Computed values

Q: What does DFT-r2SCAN give for CuRu₂Ti₃ (I4/mmm) (I4/mmm configuration, 67% heteroatomic pairs)?
A: The density is 7.844 g/cm³, the mean distance to the nearest neighbour is 2.650 Å, the lattice constant a is 4.337 Å and the lattice constant c is 18.42 Å.

Q: What does DFT-HSE06 give for Mo₆HfP₄ (P-6m2) (at a pressure of 3 GPa)?
A: The volume is 14.3 Å³ per atom.

Q: What does SevenNet-0 (machine-learned potential) give for MnCoY₂CSi₂ (Cm) (-3% [001] uniaxial strain)?
A: The energy relative to the unstrained cell is 5.825 meV/atom and the uniaxial stress, positive in tension is -3.863 GPa.

Q: What does DFT-PBEsol give for Zn₈S₅Se₂Te (P3m1) ((0001)-plane biaxial strain: +1.5%)?
A: The volume is 21.4 Å³ per atom.

Q: What does PBEsol+D3(BJ) give for Sr₂Ca₂AsBiO (I4mm)?
A: The volume is 25.0 Å³ per atom.

Task: estimate the DFT-HSE06 result for SnMg₆O₈ (Fm-3m) ((001)-plane biaxial strain: +0.75%).
Answer: volume 10.4 Å³ per atom

Task: estimate the DFT-HSE06 result for V5InC2 (Immm).
Answer: energy of formation -0.40 eV per atom

Task: estimate the vdW-DF-cx result for PbCa₃Se₄ (P4/mmm).
Answer: calculated smallest direct gap 1.216 eV

Task: estimate the DFT-r2SCAN result for AgLaSrSTe₂ (Cmcm).
Answer: mean electron mass 0.61 electron masses

Task: estimate the SevenNet-0 (machine-learned potential) result for CuAg₂SiSe₄ (I-42m).
Answer: lowest optical phonon at the zone centre (negative if imaginary) 38.74 cm⁻¹

Q: What does PET-OMat-S (machine-learned potential) give for PdHg2Zn2 (R-3m)?
A: The elastic constant C11 is 115.1 GPa, the elastic constant C12 is 81.71 GPa, the elastic constant C13 is 53.55 GPa, the elastic constant C33 is 53.56 GPa and the elastic constant C44 is -2.55 GPa.

Task: estimate the DFT-r2SCAN result for AuAsSe (P21/m) (at 6 GPa) (remark: doubtful).
Answer: shortest distance from Se to its first shell of neighbours 2.650 Å and longest distance from Se to its first shell of neighbours 2.912 Å

Task: estimate the DFT-r2SCAN result for SrB₂S₄ (R-3) ((0001)-plane biaxial strain: +1%).
Answer: volume 22.8 Å³ per atom
In the lab, unstrained SrB2S4 (R-3) shows a volume of 21.93 Å³/atom (diffraction).

Task: estimate the DFT-HSE06 result for MnFe4Pt3Ni4 (Pmmm) (remark: doubtful: it relaxed to a cell whose proportions differ from the given one's by over 8%).
Answer: density of states within about 0.4 eV of the Fermi level 0.293 states/eV per atom, spin polarisation near the Fermi level -41.71 % and largest spin moment on one atom 4.182 μB

Task: estimate the r2SCAN0 result for MoWO₆ (R3m) ((0001)-plane biaxial strain: -1%).
Answer: calculated smallest direct gap 4.332 eV

Q: What does SevenNet-0 (machine-learned potential) give for Sn₂W (Fddd)?
A: The volume is 21.4 Å³ per atom.

Q: What does DFT-PBEsol give for Hg₃BeS₄ (I-42m)?
A: The energy of formation is -0.38 eV per atom.

Q: What does r2SCAN+rVV10+SOC give for AgZnIn2 (R-3m) (+2.4% biaxial strain in the (0001) plane)?
A: The volume is 20.7 Å³ per atom.

Q: What does AM05 give for Fe₃OsTa₄ (P4/mmm)?
A: The density of states within about 0.2 eV of the Fermi level is 0.677 states/eV per atom, the spin polarisation near the Fermi level is 59.01 % and the largest spin moment on one atom is 1.463 μB.

Q: What does PET-OMat-S (machine-learned potential) give for Ni₆Pd (C2/m)?
A: The shear modulus (Hill average) is 80.35 GPa, the Young's modulus (Hill average) is 212.2 GPa, the Poisson's ratio (Hill average) is 0.320, the longitudinal speed of sound in a polycrystal is 5.668 km/s, the transverse speed of sound in a polycrystal is 2.914 km/s and the elastic Debye temperature is 430.5 K.

Q: What does DFT-r2SCAN give for IrBa₂O₄ (P2/m)?
A: The volume is 19.3 Å³ per atom.

Q: What does DFT (LDA) give for MnLiCs₂H₆ (P-3m1)?
A: The bulk modulus is 21 GPa.

Task: estimate the DFT-PBEsol result for Ti2Si3C5 (I-4m2).
Answer: energy of formation -0.14 eV per atom

Q: What does DFT-HSE06 give for Cd₂BaCs₂S₄ (C2/m)?
A: The calculated band gap is 2.86 eV.

Task: estimate the r2SCAN+SOC result for Re₈V (I4/mmm).
Answer: energy of formation 0.12 eV per atom

Q: What does PET-OMat-S (machine-learned potential) give for Rh2NiCu5 (C2/m)?
A: The volume is 12.5 Å³ per atom.

Q: What does DFT-PBEsol give for BeO (P42/mnm) (-1% biaxial strain in the (001) plane)?
A: The lowest optical phonon at the zone centre (negative if imaginary) is 175.7 cm⁻¹, the mean electronic relative permittivity is 3.045, the long-wavelength refractive index (mean over directions) is 1.745 and the birefringence (extraordinary less ordinary index) is -0.011.
Experiment gives unstrained BeO (P63mc) an electronic permittivity of 2.9 (from n squared). Experiment gives unstrained BeO (bromellite (wurtzite type), P63mc) a refractive index of 1.719 (at 589 nm). Experiment gives unstrained BeO (bromellite, P63mc) a size of the birefringence of 0.015 (at 589 nm).

Q: What does LAK give for SnSeO₅ (C2/c) (remark: doubtful)?
A: The hole mass (harmonic mean over directions) is 3.155 m_e.

Task: estimate the DFT-HSE06 result for Cu₃K₂RbP₂ (R-3m) (uniaxially strained by +2.25% along [11-20], zero transverse strain) (remark: doubtful).
Answer: hole mass (harmonic mean over directions) 0.894 m_e

Task: estimate the DFT-HSE06 result for Ir₂Ti₂Y (I4/mmm).
Answer: volume 19.1 Å³ per atom

Q: What does optB88-vdW give for Hf2ZrSn2S10 (P-3m1)?
A: The hole mass (harmonic mean over directions) is 1.039 m_e.

Q: What does DFT-r2SCAN give for Ge₂MgSSe₂ (P-3m1)?
A: The bulk modulus is 66 GPa.